When cubic HfO2 (Fm-3m) is calculated with DFT-PBEsol (remark: doubtful), the elastic stiffness constant C12 is 110.4 GPa, the polycrystalline Poisson's ratio ν (Hill average) is 0.307 and the longitudinal acoustic velocity (polycrystalline average) is 6.261 km/s. When HfO2 (phase not stated) is measured, the Poisson's ratio is 0.2.
When cubic vanadium nickel silicide VNiSi (F-43m) is calculated with DFT-PBEsol, the elastic stiffness constant C12 is 141.4 GPa, the elastic stiffness constant C44 is 92.72 GPa, the highest spin moment of any atom is 0.741 μB, the orientationally averaged unscreened plasma frequency is 2.921 eV, the orientationally averaged ρλ figure of merit is 9.937 10⁻¹⁶ Ω m² and the polycrystalline Poisson's ratio ν (Hill average) is 0.310.
We ran revPBE on fcc cobalt and found that its elastic stiffness constant C12 is 170.9 GPa, its elastic stiffness constant C44 is 135.3 GPa and its highest spin moment of any atom is 1.696 μB. Experiment gives it a C12 of 160 GPa (298 K) and a C44 of 92 GPa (298 K). Experiment gives Co (cubic close-packed (fcc), nanocrystalline, Fm-3m) an ordered moment of 1.8 μB (film, 21.6 nm, for Co, 300 K, SQUID magnetometry).
We ran DFT (LDA) on Ni (nickel) and found that its elastic stiffness constant C12 is 208.1 GPa, its elastic stiffness constant C44 is 156.8 GPa, its highest spin moment of any atom is 0.541 μB, its orientationally averaged unscreened plasma frequency is 7.261 eV, its orientationally averaged ρλ figure of merit is 3.751 10⁻¹⁶ Ω m² and its polycrystalline Poisson's ratio ν (Hill average) is 0.306. Experiment gives it a C12 of 150 GPa (10 MHz pulse-echo), a C44 of 130.9 GPa (single crystal, 4 K, 10 MHz pulse-echo), an ordered moment of 0.6 μB (for Ni, reduced to saturation at 0 K), a plasma energy of 4.88 eV (Drude fit by eye to infrared optical constants) and a Poisson's ratio of 0.31 (fcc). Experiment gives Ni (Fm-3m) a product of resistivity and mean free path of 18.3 10⁻¹⁶ Ω m² (film, 295 K, by Fuchs' model, Fuchs-Sondheimer fit of resistivity against thickness).
When α′-FeCo is calculated with DFT (LDA), the elastic stiffness constant C12 is 199.7 GPa, the elastic stiffness constant C44 is 150.7 GPa, the highest spin moment of any atom is 2.676 μB, the polycrystalline Poisson's ratio ν (Hill average) is 0.315, the longitudinal acoustic velocity (polycrystalline average) is 6.395 km/s and the transverse sound velocity v_t of the polycrystalline aggregate is 3.321 km/s. Experiment gives it an ordered moment of 2.9 μB (for Fe).
We ran DFT-PBEsol on cubic RhCu intermetallic (Pm-3m) and found that its elastic stiffness constant C12 is 212.3 GPa, its elastic stiffness constant C44 is 141.8 GPa, its highest spin moment of any atom is 0.674 μB and its polycrystalline Poisson's ratio ν (Hill average) is 0.394.
When half-Heusler MnPdSb (F-43m) is calculated with DFT (r2SCAN), the elastic stiffness constant C12 is 90.07 GPa, the elastic stiffness constant C44 is 40.15 GPa, the highest spin moment of any atom is 4.187 μB, the polycrystalline Poisson's ratio ν (Hill average) is 0.368, the longitudinal acoustic velocity (polycrystalline average) is 4.255 km/s and the transverse sound velocity v_t of the polycrystalline aggregate is 1.944 km/s. Experimentally, it has an ordered moment of 3.95 μB (for Mn, XMCD sum rules).
We ran DFT-PBE on L12 Pd3Mn and found that its elastic stiffness constant C12 is 128.6 GPa, its elastic stiffness constant C44 is 83.53 GPa, its highest spin moment of any atom is 3.926 μB, its polycrystalline Poisson's ratio ν (Hill average) is 0.331, its longitudinal acoustic velocity (polycrystalline average) is 4.698 km/s and its transverse sound velocity v_t of the polycrystalline aggregate is 2.364 km/s. As measured, Pd3Mn (phase not stated) has an ordered moment of 4 μB (for Mn, neutron diffraction).
When trigonal Rh2Ni intermetallic (P-3m1) is calculated with DFT-PBEsol, the elastic stiffness constant C12 is 179.7 GPa, the elastic stiffness constant C13 is 147.7 GPa, the elastic stiffness constant C33 is 480.0 GPa, the elastic stiffness constant C44 is 127.5 GPa, the highest spin moment of any atom is 0.369 μB and the orientationally averaged unscreened plasma frequency is 7.730 eV.
We ran DFT-PBEsol on alpha-iron and found that its elastic stiffness constant C12 is 176.1 GPa, its elastic stiffness constant C44 is 132.9 GPa and its highest spin moment of any atom is 2.137 μB. In experiments on it, the C12 is 138.1 GPa (extrapolated to 0 K, ultrasonic), the C44 is 116 GPa (α, 298 K) and the ordered moment is 2.2 μB (bcc, for Fe, 0 K, neutron diffraction).
When rock-salt chromium nitride is calculated with DFT-PBE (remark: not the ground state), the elastic stiffness constant C12 is 116.0 GPa, the elastic stiffness constant C44 is 90.62 GPa, the highest spin moment of any atom is 2.447 μB, the polycrystalline Poisson's ratio ν (Hill average) is 0.280, the longitudinal acoustic velocity (polycrystalline average) is 7.446 km/s and the transverse sound velocity v_t of the polycrystalline aggregate is 4.119 km/s. Experimentally, it has an ordered moment of 2.4 μB (for Cr, in the orthorhombic phase below the Néel point, by neutron diffraction). Experimentally, CrN (Fm-3m) has a Poisson's ratio of 0.22 (film).
We ran DFT-PBE on tetragonal NiCu intermetallic (P4/mmm) (at the lattice parameters of AuCu) and found that its elastic stiffness constant C12 is 10.29 GPa, its elastic stiffness constant C13 is 22.39 GPa, its elastic stiffness constant C33 is 36.83 GPa, its elastic stiffness constant C44 is 34.28 GPa, its highest spin moment of any atom is 0.413 μB and its orientationally averaged unscreened plasma frequency is 4.801 eV.
We ran DFT-PBE on cubic TaCo intermetallic (Pm-3m) (remark: not the ground state) and found that its elastic stiffness constant C12 is 165.2 GPa, its elastic stiffness constant C44 is 81.10 GPa, its highest spin moment of any atom is 1.473 μB and its polycrystalline Poisson's ratio ν (Hill average) is 0.339.
When full-Heusler MnCo2Si (at the lattice parameters of Co2MnGa) is calculated with DFT (r2SCAN), the elastic stiffness constant C12 is 134.2 GPa, the elastic stiffness constant C44 is 139.7 GPa, the highest spin moment of any atom is 3.156 μB, the polycrystalline Poisson's ratio ν (Hill average) is 0.252, the longitudinal acoustic velocity (polycrystalline average) is 6.761 km/s and the transverse sound velocity v_t of the polycrystalline aggregate is 3.892 km/s. Experiment gives unstrained MnCo2Si (L21, Fm-3m) an ordered moment of 3.6 μB (for Mn).
When L12 FePd3 (Pm-3m) is calculated with DFT-PBEsol, the elastic stiffness constant C12 is 167.5 GPa, the elastic stiffness constant C44 is 108.3 GPa, the highest spin moment of any atom is 3.248 μB, the polycrystalline Poisson's ratio ν (Hill average) is 0.327, the longitudinal acoustic velocity (polycrystalline average) is 5.223 km/s and the transverse sound velocity v_t of the polycrystalline aggregate is 2.649 km/s. In experiments on it, the C44 is 90 GPa (L12 ordered (Cu3Au type), 80 K) and the ordered moment is 2.73 μB (ordered AuCu3 type, for Fe).
We ran DFT-PBEsol on cubic YCu2Er intermetallic (Fm-3m) and found that its elastic stiffness constant C12 is 51.16 GPa, its elastic stiffness constant C44 is 41.08 GPa, its highest spin moment of any atom is 2.542 μB, its polycrystalline Poisson's ratio ν (Hill average) is 0.281, its longitudinal acoustic velocity (polycrystalline average) is 3.899 km/s and its transverse sound velocity v_t of the polycrystalline aggregate is 2.151 km/s.
When zinc-blende FeO (F-43m) (on the lattice of ZnO) is calculated with DFT-PBEsol, the elastic stiffness constant C12 is 143.1 GPa, the elastic stiffness constant C44 is 4.81 GPa, the highest spin moment of any atom is 3.583 μB, the polycrystalline Poisson's ratio ν (Hill average) is 0.473, the longitudinal acoustic velocity (polycrystalline average) is 5.745 km/s and the transverse sound velocity v_t of the polycrystalline aggregate is 1.292 km/s. In the lab, FeO (Fm-3m) shows an ordered moment of 4.03 μB (for Fe, for the composition Fe₀.₉₉O, at 8 K, by neutron diffraction, on a powder). In the lab, unstrained FeO (rock salt, Fm-3m) shows a longitudinal speed of sound of 6.35 km/s (polycrystal) and a transverse speed of sound of 3.06 km/s (polycrystal).
We ran DFT-PBEsol on MnCuSb (F-43m) (on the lattice of MnPtSb) and found that its elastic stiffness constant C12 is 47.11 GPa, its elastic stiffness constant C44 is 37.56 GPa, its highest spin moment of any atom is 3.985 μB, its polycrystalline Poisson's ratio ν (Hill average) is 0.294, its longitudinal acoustic velocity (polycrystalline average) is 3.772 km/s and its transverse sound velocity v_t of the polycrystalline aggregate is 2.038 km/s. When unstrained MnCuSb (F-43m) is measured, the ordered moment is 3.4 μB (for Mn, 10 K, time-of-flight neutron powder diffraction refinement).
We ran DFT-PBEsol on cubic molybdenum cobalt silicide MoCoSi (F-43m) and found that its elastic stiffness constant C12 is 164.0 GPa, its elastic stiffness constant C44 is 89.77 GPa, its highest spin moment of any atom is 0.317 μB, its polycrystalline Poisson's ratio ν (Hill average) is 0.323, its longitudinal acoustic velocity (polycrystalline average) is 6.830 km/s and its transverse sound velocity v_t of the polycrystalline aggregate is 3.490 km/s.
We ran DFT-PBE on L10 CoPt (P4/mmm) and found that its elastic stiffness constant C12 is 96.94 GPa, its elastic stiffness constant C13 is 157.4 GPa, its elastic stiffness constant C33 is 305.7 GPa, its elastic stiffness constant C44 is 130.4 GPa, its highest spin moment of any atom is 1.905 μB and its polycrystalline Poisson's ratio ν (Hill average) is 0.287. Experiment gives CoPt (P4/mmm) an ordered moment of 1.7 μB (for Co, on a powder).
We ran DFT-PBE on tetragonal zirconium vanadium nitride ZrVN2 (P4/mmm) (remark: not the ground state) and found that its elastic stiffness constant C12 is 193.6 GPa, its elastic stiffness constant C13 is 86.96 GPa, its elastic stiffness constant C33 is 510.4 GPa, its elastic stiffness constant C44 is 111.9 GPa, its highest spin moment of any atom is 1.335 μB and its polycrystalline Poisson's ratio ν (Hill average) is 0.248.
We ran DFT (r2SCAN) on cubic manganese cobalt germanide MnCo2Ge (Fm-3m) and found that its elastic stiffness constant C12 is 168.7 GPa, its elastic stiffness constant C44 is 144.9 GPa, its highest spin moment of any atom is 3.151 μB, its polycrystalline Poisson's ratio ν (Hill average) is 0.285, its longitudinal acoustic velocity (polycrystalline average) is 6.380 km/s and its transverse sound velocity v_t of the polycrystalline aggregate is 3.498 km/s. When it is measured, the ordered moment is 3.25 μB (for Mn, XMCD).
We ran DFT-PBE on cubic Ni2MnTl intermetallic (Fm-3m) and found that its elastic stiffness constant C12 is 122.7 GPa, its elastic stiffness constant C44 is 60.99 GPa, its highest spin moment of any atom is 3.660 μB and its polycrystalline Poisson's ratio ν (Hill average) is 0.407.
We ran DFT-PBEsol on cubic Ni2MnGa intermetallic (Fm-3m) and found that its elastic stiffness constant C12 is 177.0 GPa, its elastic stiffness constant C44 is 124.7 GPa, its highest spin moment of any atom is 3.276 μB and its polycrystalline Poisson's ratio ν (Hill average) is 0.382. Experimentally, it has a C12 of 143 GPa (ultrasonic velocities at room temperature), a C44 of 103 GPa (L2_1) and an ordered moment of 3.84 μB (L2_1 austenite, for Mn, neutron diffraction).
We ran DFT (r2SCAN) on cubic Al2Mn intermetallic (Fm-3m) and found that its elastic stiffness constant C12 is 63.09 GPa, its elastic stiffness constant C44 is 28.28 GPa, its highest spin moment of any atom is 3.436 μB, its polycrystalline Poisson's ratio ν (Hill average) is 0.349, its longitudinal acoustic velocity (polycrystalline average) is 5.780 km/s and its transverse sound velocity v_t of the polycrystalline aggregate is 2.781 km/s.
When cubic LiCNi3 (Pm-3m) is calculated with DFT-PBE, the elastic stiffness constant C12 is 88.65 GPa, the elastic stiffness constant C44 is 29.54 GPa, the polycrystalline Poisson's ratio ν (Hill average) is 0.356, the longitudinal acoustic velocity (polycrystalline average) is 6.183 km/s, the transverse sound velocity v_t of the polycrystalline aggregate is 2.927 km/s and the Debye temperature Θ_D from the average sound velocity is 446.6 K.
We ran revPBE on cubic MoFe2Al intermetallic (Fm-3m) (remark: not the ground state) and found that its elastic stiffness constant C12 is 195.0 GPa, its elastic stiffness constant C44 is 115.9 GPa, its highest spin moment of any atom is 0.493 μB and its polycrystalline Poisson's ratio ν (Hill average) is 0.357.
We ran rVV10 on hexagonal vanadium niobium sulfide VNbS4 (P-6m2) and found that its elastic stiffness constant C12 is 55.16 GPa, its elastic stiffness constant C13 is 13.10 GPa, its elastic stiffness constant C33 is 51.50 GPa and its elastic stiffness constant C44 is 6.39 GPa.
We ran DFT-PBEsol on cubic MnZn3 intermetallic (Pm-3m) (remark: not the ground state) and found that its elastic stiffness constant C12 is 77.54 GPa, its elastic stiffness constant C44 is 80.81 GPa, its highest spin moment of any atom is 2.629 μB, its polycrystalline Poisson's ratio ν (Hill average) is 0.257, its longitudinal acoustic velocity (polycrystalline average) is 4.782 km/s and its transverse sound velocity v_t of the polycrystalline aggregate is 2.736 km/s. Experimentally, MnZn3 (α) has an ordered moment of 2.5 μB (for Mn, neutron diffraction).
We ran DFT-PBEsol on L12 FePt3 (remark: not the ground state) and found that its elastic stiffness constant C12 is 212.0 GPa, its elastic stiffness constant C44 is 114.2 GPa, its highest spin moment of any atom is 3.244 μB, its polycrystalline Poisson's ratio ν (Hill average) is 0.341, its longitudinal acoustic velocity (polycrystalline average) is 4.509 km/s and its transverse sound velocity v_t of the polycrystalline aggregate is 2.217 km/s. Experiment gives FePt3 (Pm-3m) an ordered moment of 3.3 μB (Cu3Au type, for Fe, atomically ordered, neutron diffraction).
We ran DFT-PBE on trigonal ordered CuIn0.5Al0.5O2 (P-3m1) (remark: doubtful) and found that its elastic stiffness constant C12 is 91.61 GPa and its harmonic mean of the directional hole effective masses is 3.432 m_0.
When L10 NiPd is calculated with DFT (r2SCAN), the elastic stiffness constant C12 is 138.9 GPa, the elastic stiffness constant C13 is 169.1 GPa, the elastic stiffness constant C33 is 236.4 GPa, the elastic stiffness constant C44 is 119.1 GPa, the highest spin moment of any atom is 0.927 μB and the polycrystalline Poisson's ratio ν (Hill average) is 0.327.